1. CrHfO5 (Pnnm): r2SCAN+rVV10 average volume per atom 12.4 Å3/atom
2. MAB phase Mn2AlB2: DFT (r2SCAN) largest atomic magnetic moment 2.39 μ_B, net magnetization 0.00 T, magnitude of the spin polarization at the Fermi level 0.00 %, energy of the lowest non-ferromagnetic order relative to the ferromagnetic state -139.3 meV per magnetic atom [observed: ordered moment 0.71 μB (for Mn, 1.6 K, neutron powder diffraction)]